Computed values

formula	space group	system	method	result	experiment
moganite (SiO$_2$)	-	-	MACE-MPA-0 (machine-learned potential)	V/N 14 Å³/atom	volume = 12.67 Å³/atom (298 K, diffraction)
AlGa$_2$Ni$_2$	P$\bar{3}$m1	+0.5% isotropic strain within the (0001) plane	TPSS	density of electronic states g(E) within roughly 0.2 eV on either side of the Fermi level 0.279 states/eV per atom	-
Ba3Sc2Cu2O5S2	I4/mmm	-	MACE-MPA-0 (machine-learned potential)	enthalpy of formation -2.4 eV per atom	-
In$_2$AgNb	P4/mmm	-	r2SCAN+SOC	V/N 19 Å³/atom	-